1. CsCl-type CsI: r2SCAN+rVV10 ρ_calc 4.62 g cm⁻³, decomposition energy ΔE_d (compound minus competing phases) -305 meV per atom, E_coh per atom 2.92 eV atom⁻¹; vs experiment: density 4.51 g/cm³ (298 K, unactivated), cohesive energy 2.68 eV per atom
2. LiPmO2 in P4/mmm: r²SCAN (remark: 4f moments left out) net spin moment 0.00 μB/atom
3. AlV2BO8 in I-4: HSE calculated band-gap energy 4.79 eV
4. CeAuSb2 in P4/nmm: r²SCAN net spin moment 0.21 μB/atom; vs experiment: saturation moment per atom 0.4125 μB (single crystal, in a saturating field, along c, 1.5 K, vibrating sample magnetometry up to 30 T)
5. BaCoO3 in C2/c: r2SCAN+U highest magnetic moment on any atom 0.92 μ_B, saturation magnetization 0.00 T, energetic preference for ferromagnetism over the lowest-lying alternative ordering -3 meV per magnetic atom; vs experiment: BaCoO3 (hexagonal, chains of face-sharing CoO6 octahedra, P63/mmc): ordered moment 0.53 μB (for Co, neutron powder diffraction)
6. Y2H3 in F-43m: r²SCAN ΔH_f -0.67 eV atom⁻¹
7. K2CuMnCl6 in Pbam: r2SCAN+rVV10 current spin polarization along the optimal direction 0.0 %, largest altermagnetic band splitting 0.00 eV, average altermagnetic spin splitting 0.000 eV, stabilization energy of the best altermagnetic state over the best non-altermagnetic state -39.0 meV per magnetic atom
8. K2MnPdF6 in I4/mmm: r2SCAN+U calculated smallest direct band-gap energy E_g,dir 1.71 eV